| crystal | symmetry | system | method | remark | result | experiment |
|---|---|---|---|---|---|---|
| bixbyite In₂O₃ | Ia3̄ | - | r2SCANh | - | volume 13 Å³/atom | volume 12.94 Å³/atom (diffraction) |
| orthorhombic NiGe₄ (nickel germanide) | Pmm2 | - | r²SCAN | - | formation energy -0.1 eV/atom | - |
| Nb6Mn6ZnGaSi4 | P-62m | - | r²SCAN | - | lowest optical vibration at Γ 108 cm⁻¹; highest vibration at Γ, without the longitudinal shift 390 cm⁻¹ | - |
| orthorhombic Cu₂Mo₂O₅ (copper molybdenum oxide) | Pmm2 | - | r²SCAN | - | density 5.75 g/cm³; energy above competing phases 79 meV/atom; cohesive energy 5.26 eV/atom; states at Fermi level 0.21 per eV per atom | - |
| Cu2InGaS4 | I-42m | - | r²SCAN | - | net magnetic moment 0.0 μB/atom | - |
| monoclinic Ga₂GeN₄Sr | Cc | - | r²SCAN | - | formation energy -0.6 eV/atom | - |
| tetragonal WFe₃C (tungsten iron carbide) | P4/mmm | - | r²SCAN | - | volume 12 Å³/atom | - |
| orthorhombic Li₂BeC₃ (lithium beryllium carbide) | Pmma | (100) facet | r²SCAN | - | surface energy 0.6 J/m2 | - |
| Be3As4Se | P-4m2 | - | HSE06 | - | calculated band gap 0.7 eV | - |
| orthorhombic AlNO₄ | Pcca | - | r2SCAN+rVV10 | - | volume 11 Å³/atom | - |
| triclinic Ni₂CoMoO₆ (nickel cobalt molybdenum oxide) | P1̄ | - | r2SCAN+U | - | formation energy -1.5 eV/atom | - |
| triclinic BF₆Ni | P1̄ | - | r2SCAN+U | the magnetic order is undecided | net magnetic moment 0.1 μB/atom | - |